{"formula": "HfZr₂S₅Se", "sg": "No. 156", "case": "applied [11̄00]–[112̄0] shear of +4.5%", "xc": "HSE06@PBE", "calculated smallest valence-to-conduction band gap at the same k-point [eV]": 1.744}
{"formula": "CrBiMoSb₃", "sg": "No. 6", "case": "+2.4% strain applied along the [100] axis", "xc": "PW91", "density of states within about 0.2 eV of the Fermi energy [states/eV per atom]": 0.445, "spin polarisation of the electronic states near the Fermi level [%]": -24.06, "maximum site-projected spin moment [Bohr magnetons]": 3.597}
{"formula": "ordered CaSe₀.₅Te₀.₅", "sg": "No. 166", "case": "-3% biaxial strain parallel to (101̄0)", "xc": "PBE", "calculated smallest valence-to-conduction band gap at the same k-point [eV]": 2.215}
{"formula": "CdI2-type PtSe₂", "case": "-1% biaxial strain parallel to (0001)", "xc": "PBE+D3(BJ)", "remark": "without LO-TO splitting", "highest optical phonon frequency at Γ [cm⁻¹]": 219}
{"formula": "CaCd₂", "sg": "No. 139", "xc": "PBE", "average volume per atom [A^3/atom]": 26.2}
{"formula": "Lu₂Ge₂O₅", "sg": "No. 164", "xc": "PBEsol", "calculated smallest valence-to-conduction band gap at the same k-point [eV]": 0.854}
{"formula": "EuCo₄Ni₅In₂", "sg": "No. 127", "xc": "PBE+U", "total magnetic moment per atom [μB per atom]": 0.06}
{"formula": "Pb₂RuTiO₆", "sg": "No. 87", "case": "at the lattice parameters of Pb₂RuSnO₆", "xc": "PBEsol", "density of states within about 0.2 eV of the Fermi energy [states/eV per atom]": 0.299, "spin polarisation of the electronic states near the Fermi level [%]": -71.37, "maximum site-projected spin moment [Bohr magnetons]": 1.342}
{"formula": "ordered Hf₀.₅Ti₀.₅C", "sg": "No. 59", "xc": "PBE", "density of states within about 0.2 eV of the Fermi energy [states/eV per atom]": 0.147}
{"formula": "ScTaO4", "sg": "I-4m2", "xc": "LDA", "conduction-band effective mass [mₑ]": 0.48}
{"formula": "InGa2AlO6", "sg": "Cm", "xc": "LDA", "calculated smallest valence-to-conduction band gap at the same k-point [eV]": 1.911}
{"formula": "GeTe", "sg": "No. 194", "xc": "r2SCAN", "density of states within about 0.2 eV of the Fermi energy [states/eV per atom]": 0.139, "relative energy (rocksalt phase = 0) [meV/atom]": 64.53}
{"formula": "SbB₅N₆", "sg": "No. 187", "xc": "PBE+D3(BJ)", "volumetric mass density [g/cm^3]": 3.265, "average nearest-neighbor distance [Å]": 1.653, "unit-cell edge length a [Å]": 2.861, "unit cell dimension c [Å]": 18.64, "average Sb-site bond length (3 nearest neighbors) [Å]": 1.652}
{"formula": "delta′-Ti2N", "sg": "I41/amd", "case": "+3% biaxial strain in the (001) plane", "experiment": "unstrained Ti2N (I41/amd): volume = 12.58 Å³/atom (diffraction)", "xc": "GFN1-xTB (tight binding)", "average volume per atom [A^3/atom]": 12.4}
{"formula": "Pb₂HfZrO₆", "sg": "No. 160", "case": "pressurized to 3 GPa", "xc": "PBE", "volumetric strain [%]": -2.266}
{"formula": "MoPtSe₄", "sg": "No. 187", "xc": "SCAN", "remark": "doubtful: it includes the strain energy of another functional's geometry", "formation energy from the elements [eV per atom]": -0.27}
{"formula": "ZnLa₂TiO₆", "sg": "No. 148", "xc": "MACE-MPA-0 (machine-learned potential)", "formation energy from the elements [eV per atom]": -3.13}
{"formula": "ordered Ga₀.₅Al₁.₅O₃", "sg": "No. 148", "xc": "PBEsol", "elastic stiffness c33 [GPa]": 311.3, "elastic stiffness c44 [GPa]": 72.52}
{"formula": "ordered Ge₀.₁₂₅Si₀.₈₇₅", "sg": "No. 146", "case": "+2.4% biaxial strain parallel to (0001)", "xc": "GFN1-xTB (tight binding)", "average volume per atom [A^3/atom]": 21.2}
{"formula": "NiSi", "sg": "Pmmn", "case": "+1.2% biaxial strain in the (001) plane", "experiment": "unstrained NiSi (Pnma): volume = 12.15 Å³/atom (diffraction)", "xc": "PW91", "average volume per atom [A^3/atom]": 11.9}
{"formula": "tetragonal BaTiO₃", "sg": "No. 99", "case": "+2.4% strain applied along the [110] axis", "experiment": "unstrained BaTiO3 (tetragonal, P4mm): smallest direct gap = 3.05 eV (single crystal, 298 K, from k^2 extrapolation, optical absorption edge)", "xc": "r2SCAN", "calculated smallest valence-to-conduction band gap at the same k-point [eV]": 2.428}
{"formula": "Ba₂BiNbO₆", "sg": "No. 38", "xc": "PBE", "remark": "without LO-TO splitting", "highest optical phonon frequency at Γ [cm⁻¹]": 757}
{"formula": "Ag₂In₂Si", "sg": "No. 8", "case": "pressurized to 4 GPa", "xc": "PET-MAD-S 1.6 (machine-learned potential)", "average volume per atom [A^3/atom]": 18.5}
{"formula": "Fe₂PdPt₃Ni₂", "sg": "No. 47", "xc": "EAM (force field)", "lowest q = 0 optical phonon frequency ν_opt (minus sign if imaginary) [cm⁻¹]": 81.95}
{"formula": "ScInO₃", "sg": "No. 8", "xc": "PBEsol", "conduction-band effective mass [mₑ]": 0.33}
{"formula": "WSi2", "sg": "Immm", "case": "on the lattice of TiSi2", "xc": "PBE", "density of states within about 0.2 eV of the Fermi energy [states/eV per atom]": 0.315, "average band velocity magnitude at E_F [10⁵ m/s]": 5.919}
{"formula": "CeZn₅", "sg": "No. 191", "case": "+2.4% biaxial strain parallel to (112̄0)", "xc": "LDA", "total magnetic moment per atom [μB per atom]": 0.11}
{"formula": "Nb₄AlC₃ MAX phase", "experiment": "a = 3.12, c = 24.12 Å (MAX phase), density = 6.98 g/cm³", "xc": "PBE", "unit-cell edge length a [Å]": 3.149, "unit cell dimension c [Å]": 24.31, "volumetric mass density [g/cm^3]": 6.916, "average nearest-neighbor distance [Å]": 2.287}
{"formula": "CsAu", "sg": "No. 221", "xc": "HSE06@PBE", "calculated smallest valence-to-conduction band gap at the same k-point [eV]": 1.569}
{"formula": "InAlAsSb", "sg": "Pmm2", "xc": "PW91", "remark": "without LO-TO splitting", "highest optical phonon frequency at Γ [cm⁻¹]": 315}
{"formula": "InAlPAs", "sg": "R3m", "xc": "MACE-MPA-0 (machine-learned potential)", "formation energy from the elements [eV per atom]": -0.38}
{"formula": "ordered InAs₀.₅Sb₀.₅", "sg": "No. 115", "xc": "LDA", "remark": "doubtful", "elastic stiffness c44 [GPa]": 30.54, "polycrystalline Poisson's ratio ν (Hill average)": 0.306, "empirical-model Hv [GPa]": 3.513, "longitudinal acoustic velocity (polycrystalline average) [km s⁻¹]": 3.795, "transverse acoustic velocity v_T in polycrystalline form [km s⁻¹]": 2.006, "elastic Debye temperature θ_D [K]": 213.4}